First-principles data

At the r2SCAN+rVV10 level, Tl3LiF4 (Cmm2) shows an atomic volume of 19.7 A^3/atom.
In experiments on CaH4P2O8 (P-1), the volume is 10.05 Å³/atom (diffraction). According to PBE0, CaH4P2O8 (P-1) has an atomic volume of 10.3 A^3/atom.
As measured, LiYO2 (P21/c) has a volume of 12.87 Å³/atom (diffraction). At the DFT (r2SCAN) level, tetragonal LiYO2 (I41/amd) shows an atomic volume of 12.8 A^3/atom.
At the DFT (r2SCAN) level, Ga2BeTc (I4/mmm) shows an atomic volume of 12.9 A^3/atom.
At the DFT (r2SCAN) level, Ir5ScY2Si2 (P4/mbm) shows an atomic volume of 16.8 A^3/atom.
At the r2SCAN+rVV10 level, Cu2Te2I (Immm) shows an atomic volume of 25.7 A^3/atom.
According to DFT (r2SCAN), Ti2HfN (Cmmm) has an atomic volume of 14.8 A^3/atom.
According to hybrid DFT (HSE06), NaRb2P (Cmcm) has an atomic volume of 36.1 A^3/atom.
According to DFT (r2SCAN), RhSi2P2 (C2/c) has an atomic volume of 16.6 A^3/atom.
According to DFT (r2SCAN), Ni2ScCaAs2 (P63/mmc) has an atomic volume of 17.1 A^3/atom.
According to r2SCANh, AgMoO6As (P212121) has an atomic volume of 13.8 A^3/atom.
According to DFT (r2SCAN), PbSr2Na2O5 (C2) has an atomic volume of 15.1 A^3/atom.
Experiment gives Zr5Si3 (P63/mcm) a volume of 18.71 Å³/atom (diffraction). At the DFT (r2SCAN) level, Zr5Si3 (I4/mcm) shows an atomic volume of 19.1 A^3/atom.
According to r2SCAN+rVV10, Ga2MgBr8 (I-4m2) has an atomic volume of 32.1 A^3/atom.
According to DFT (r2SCAN), Be3AgSc3Si2 (P-62m) has an atomic volume of 15.1 A^3/atom.
According to DFT (r2SCAN), Ti2HoNaO6 (P21/m) has an atomic volume of 10.9 A^3/atom.
According to DFT (r2SCAN), Ni2La2I (P-1) has an atomic volume of 26.4 A^3/atom.
At the hybrid DFT (HSE06) level, AlCuLi2Sb2 (P-4m2) shows an atomic volume of 20.1 A^3/atom.
According to DFT (r2SCAN), SrLi2F4 (I422) has an atomic volume of 12.4 A^3/atom.
Measurements on Fe3UB2 (P6/mmm) find a volume of 11.04 Å³/atom (diffraction). According to DFT (PBE), Fe3UB2 (P6/mmm) has an atomic volume of 10.6 A^3/atom.
According to DFT (r2SCAN), CdAgLaP2 (P3m1) has an atomic volume of 22.5 A^3/atom.
According to r2SCAN+D4, ordered MoSe1.5S0.5 (P3m1) has an atomic volume of 20.1 A^3/atom.
When PbNb3 (Pm-3n) is measured, the volume is 18.96 Å³/atom (diffraction). According to DFT (r2SCAN), A15 PbNb3 has an atomic volume of 19.2 A^3/atom.
At the DFT (r2SCAN) level, ZrAsS (P4/nmm) shows an atomic volume of 18.4 A^3/atom.